Simulation summary

Task: estimate the r2SCAN+rVV10 result for monoclinic F7 Ir1 Te1 in P2₁/c.
Answer: volume 14.9 Å^3/atom

Task: estimate the DFT-r2SCAN result for tetragonal Nd2 Pb1 Pd2 in P4/mbm.
Answer: volume 24.1 Å^3/atom

Task: estimate the DFT-r2SCAN result for trigonal ScB (scandium monoboride) in P3m1.
Answer: volume 14.2 Å^3/atom

Q: What does DFT-r2SCAN give for K8Os3Nb5O24 in Pm-3m?
A: The volume is 12.4 Å^3/atom.

Task: estimate the DFT-r2SCAN result for Ag2HfTiO5 in P-1.
Answer: volume 14.0 Å^3/atom

Q: What does r2SCAN+U give for monoclinic F4 Mo2 O1 in Cc?
A: The volume is 13.3 Å^3/atom.

Task: estimate the DFT-r2SCAN result for monoclinic Ca3 Se5 Si1 in P2₁.
Answer: volume 28.2 Å^3/atom

Task: estimate the r2SCAN+rVV10 result for monoclinic YC (yttrium monocarbide) in P2₁/c.
Answer: volume 17.1 Å^3/atom

Task: estimate the DFT-r2SCAN result for rhombohedral Li1 P4 S2 Sc5 in R3̄m.
Answer: volume 18.7 Å^3/atom

Task: estimate the r2SCAN+rVV10 result for monoclinic C2 I2 Pt1 Rb4 in C2/m.
Answer: volume 37.9 Å^3/atom

Task: estimate the r2SCAN+U result for LiBa4MnWTeO12 in P-3m1.
Answer: volume 14.1 Å^3/atom

Q: What does DFT-r2SCAN give for tetragonal ordered Mg₀.₆Cd₀.₄O in P4/nmm?
A: The volume is 11.0 Å^3/atom.

Q: What does r2SCAN+U give for triclinic Cu3 Ni1 O5 in P1̄?
A: The volume is 10.7 Å^3/atom.

Task: estimate the r2SCAN+U result for Ga2CrO5 in C2/m.
Answer: volume 9.9 Å^3/atom

Q: What does r2SCANh give for MgZnS2 in Pmc21?
A: The volume is 21.1 Å^3/atom.

Q: What does DFT-r2SCAN give for CaCuO2 in P4/mmm?
A: The volume is 11.6 Å^3/atom.

Q: What does DFT-r2SCAN give for orthorhombic Al2 Si2 Zn1 in Cmcm?
A: The volume is 17.5 Å^3/atom.

Task: estimate the DFT-r2SCAN result for TaFe2Rh in P4/mmm.
Answer: volume 13.6 Å^3/atom

Q: What does DFT-r2SCAN give for α″-Fe₈N?
A: The volume is 11.2 Å^3/atom.

Q: What does DFT-r2SCAN give for trigonal Be2 Co3 V1 in P3̄m1?
A: The volume is 9.6 Å^3/atom.

Task: estimate the r2SCAN+U result for CuVO3 in R3c.
Answer: volume 10.0 Å^3/atom

Task: estimate the r2SCAN+rVV10 result for cubic TiP (titanium phosphide) in Fm3̄m.
Answer: volume 15.4 Å^3/atom

Q: What does r2SCAN+U give for monoclinic Co1 Mg1 O3 Pd1 in C2/m?
A: The volume is 11.1 Å^3/atom.

Task: estimate the DFT-HSE06 result for spinel zinc silicate.
Answer: volume 9.7 Å^3/atom
In the lab, Zn2SiO4 (R-3) shows a volume of 12.52 Å³/atom (diffraction).